Simulation summary

* Ti4ZnCoN2 in Amm2, #38: HSE06 hybrid DFT average DOS within approximately ±0.2 eV of the Fermi level 0.415 states/eV per atom
* TiTa2Si2 in P4/mbm, #127: HSE06 hybrid DFT average DOS within approximately ±0.2 eV of the Fermi level 0.194 states/eV per atom
* Hf2Cr3Mn in R-3m, #166, +3.6% uniaxial deformation along [11-20]: AM05 average DOS within approximately ±0.2 eV of the Fermi level 0.715 states/eV per atom, strain energy per atom 11.24 meV/atom, uniaxial stress (+ tensile, − compressive) 7.205 GPa
* Sc2Cd in Cmcm, #63: SOGGA average DOS within approximately ±0.2 eV of the Fermi level 1.186 states/eV per atom
* LaAl2B2 in P-3m1, #164, constrained to the LaAl2C2 lattice: HSE06 hybrid DFT average DOS within approximately ±0.2 eV of the Fermi level 0.321 states/eV per atom
* ScRhPtAu in Pmmm, #47: GGA-PBEsol average DOS within approximately ±0.2 eV of the Fermi level 0.799 states/eV per atom, avg. Fermi velocity v_F 3.274 10⁵ m/s, G_VRH 90.82 GPa, isotropic Young's modulus in the Voigt–Reuss–Hill (VRH) scheme 236.3 GPa, Poisson's ratio (Hill) 0.301, isotropic aggregate V_P 4.715 km s⁻¹
* Sr2AgAuCu2Si4 in C222, #21: rev-vdW-DF2 average DOS within approximately ±0.2 eV of the Fermi level 0.311 states/eV per atom
* Mg2Sc3Cu in P4/mmm: DFT-LDA average DOS within approximately ±0.2 eV of the Fermi level 1.072 states/eV per atom
* ScHfAl4 in F-43m, #216: r2SCAN meta-GGA average DOS within approximately ±0.2 eV of the Fermi level 0.313 states/eV per atom
* BaCaCuGa in R3m, #160: GGA-PBEsol average DOS within approximately ±0.2 eV of the Fermi level 0.720 states/eV per atom, avg. Fermi velocity v_F 3.244 10⁵ m/s, orientationally averaged unscreened plasma frequency 2.895 eV, in-plane Drude plasma frequency 2.980 eV, intraband plasma energy for polarisation parallel to the c axis 2.716 eV, direction-averaged ρλ 24.80 10⁻¹⁶ Ω m²
* Sc2CAs in P63/mmc, #194: BEEF-vdW average DOS within approximately ±0.2 eV of the Fermi level 0.257 states/eV per atom
* YTiSi in P4/nmm, #129: GGA-PBEsol average DOS within approximately ±0.2 eV of the Fermi level 1.096 states/eV per atom, orientationally averaged unscreened plasma frequency 2.549 eV, in-plane Drude plasma frequency 2.815 eV, intraband plasma energy for polarisation parallel to the c axis 1.910 eV, direction-averaged ρλ 17.76 10⁻¹⁶ Ω m², ρλ perpendicular to the c-axis 14.78 10⁻¹⁶ Ω m²
* Sc2BiSe in R-3m, #166: GGA-PBEsol average DOS within approximately ±0.2 eV of the Fermi level 0.519 states/eV per atom, avg. Fermi velocity v_F 4.409 10⁵ m/s, G_VRH 42.24 GPa, isotropic Young's modulus in the Voigt–Reuss–Hill (VRH) scheme 106.9 GPa, single-crystal elastic constant C11 124.7 GPa, single-crystal elastic constant C12 39.97 GPa
* ZrTaSnSe6 in P3m1, #156: r2SCAN meta-GGA average DOS within approximately ±0.2 eV of the Fermi level 0.290 states/eV per atom
* Cu4SiP in R-3m, #166: HSE06 hybrid DFT average DOS within approximately ±0.2 eV of the Fermi level 0.307 states/eV per atom, G_VRH 37.71 GPa, isotropic Young's modulus in the Voigt–Reuss–Hill (VRH) scheme 102.0 GPa, single-crystal elastic constant C11 166.7 GPa, single-crystal elastic constant C12 94.01 GPa, single-crystal elastic constant C13 83.66 GPa
* full-Heusler ScPd2Sn: GGA-PBEsol average DOS within approximately ±0.2 eV of the Fermi level 0.479 states/eV per atom, avg. Fermi velocity v_F 4.972 10⁵ m/s, orientationally averaged unscreened plasma frequency 4.357 eV, direction-averaged ρλ 14.15 10⁻¹⁶ Ω m²
* manganese diantimonide in I4/mcm, #140: r2SCAN+SOC average DOS within approximately ±0.2 eV of the Fermi level 0.476 states/eV per atom, largest atomic spin magnetic moment 3.758 μB, magnitude of the largest atomic orbital magnetic moment 0.026 μB; vs experiment: MnSb2 (Pnnm): ordered moment = 2.7 μB (for Mn, 4 K, powder neutron diffraction)
* HfTaZrSi6 in P2, #3: HSE06 hybrid DFT average DOS within approximately ±0.2 eV of the Fermi level 0.215 states/eV per atom
* InNi2Sn in P4/mmm: AM05 average DOS within approximately ±0.2 eV of the Fermi level 0.327 states/eV per atom, avg. Fermi velocity v_F 7.209 10⁵ m/s
* TiSnSe4 in C2/m, +2.4% biaxial strain in the (100) plane: r2SCAN+D3(BJ) average DOS within approximately ±0.2 eV of the Fermi level 0.241 states/eV per atom, strain energy per atom 8.451 meV/atom, ⟨σ_∥⟩ (tension positive) 2.469 GPa
* Hf3C2N in I4/mmm, #139: HSE06 hybrid DFT average DOS within approximately ±0.2 eV of the Fermi level 0.158 states/eV per atom, G_VRH 212.7 GPa, isotropic Young's modulus in the Voigt–Reuss–Hill (VRH) scheme 502.0 GPa, single-crystal elastic constant C11 539.4 GPa, single-crystal elastic constant C12 133.1 GPa, single-crystal elastic constant C13 111.4 GPa
* Hf2GaC in R-3m, #166: WC average DOS within approximately ±0.2 eV of the Fermi level 0.285 states/eV per atom, avg. Fermi velocity v_F 6.263 10⁵ m/s
* CuAl in P6/mmm: SOGGA average DOS within approximately ±0.2 eV of the Fermi level 0.284 states/eV per atom
* RhPdZn2 in P4/mmm, #123: HSE06 hybrid DFT average DOS within approximately ±0.2 eV of the Fermi level 0.170 states/eV per atom
* Si3C in P3m1, #156, at p = 5 GPa: SCAN average DOS within approximately ±0.2 eV of the Fermi level 0.200 states/eV per atom, avg. Fermi velocity v_F 5.269 10⁵ m/s
* ZrRhPdCu in Pmmm, #47: r2SCAN meta-GGA average DOS within approximately ±0.2 eV of the Fermi level 0.209 states/eV per atom, avg. Fermi velocity v_F 3.982 10⁵ m/s, orientationally averaged unscreened plasma frequency 2.889 eV, direction-averaged ρλ 36.01 10⁻¹⁶ Ω m²
* Sc2MnAuC in P4/mmm, #123: GGA-PBEsol (remark: not the ground state; doubtful: the cells may be in different spin or electronic states, so their differences needn't come from the stated change) average DOS within approximately ±0.2 eV of the Fermi level 0.863 states/eV per atom, largest atomic spin magnetic moment 1.553 μB
* BaCuAs2 in Cmcm, -0.5% biaxial strain in the (001) plane: HSE12 average DOS within approximately ±0.2 eV of the Fermi level 0.202 states/eV per atom
* Ni2AgZn in P4/mmm, #123: r2SCAN meta-GGA average DOS within approximately ±0.2 eV of the Fermi level 0.396 states/eV per atom, avg. Fermi velocity v_F 5.002 10⁵ m/s
* HfPdAuGa in F-43m, #216: GGA-PBEsol average DOS within approximately ±0.2 eV of the Fermi level 0.407 states/eV per atom, avg. Fermi velocity v_F 6.445 10⁵ m/s, single-crystal elastic constant C11 157.2 GPa, single-crystal elastic constant C12 166.7 GPa, single-crystal elastic constant C44 28.50 GPa, orientationally averaged unscreened plasma frequency 5.324 eV
* LaLi4Ag2 in I4/mmm, #139: HSEsol+SOC average DOS within approximately ±0.2 eV of the Fermi level 0.484 states/eV per atom
* ordered CdSe0.8Te0.2 in R-3m, #166: HSE06 hybrid DFT average DOS within approximately ±0.2 eV of the Fermi level 0.091 states/eV per atom